First-principles data

Calculations on GeAl in Cmmm with PBEsol yield a volume of 17 Å³ per atom.

Calculations on the Ta-W compound TaW in Cmm2 with PBEsol yield a volume of 17 Å³ per atom.

Calculations on the Ti-Co-Al compound TiCoAl in P3m1 with PBE yield a volume of 14 Å³ per atom.

Calculations on Ruddlesden-Popper Ba2ZrO4 (-3% [110] uniaxial strain) with rigid-ion Morse (force field) yield a volume of 17 Å³ per atom. In the lab, unstrained Ba2ZrO4 (I4/mmm) shows a volume of 17.16 Å³/atom (diffraction).

Calculations on magnesium metaphosphate in P42/mnm with PBEsol yield a volume of 8 Å³ per atom.

Calculations on cubic germanium(II) selenide with PBEsol yield a volume of 21 Å³ per atom. As measured, GeSe (Pnma) has a volume of 22.91 Å³/atom (diffraction).

With LDA, we obtain for Pt2Mo-type VNi2 in Immm (-2% [100] uniaxial strain) a volume of 11 Å³ per atom. In experiments on unstrained VNi2 (Immm), the volume is 11.57 Å³/atom (diffraction).

With PBE, we obtain for the Lu-Ni compound LuNi5 in P6/mmm a volume of 13 Å³ per atom. Experiment gives it a volume of 13.39 Å³/atom (diffraction).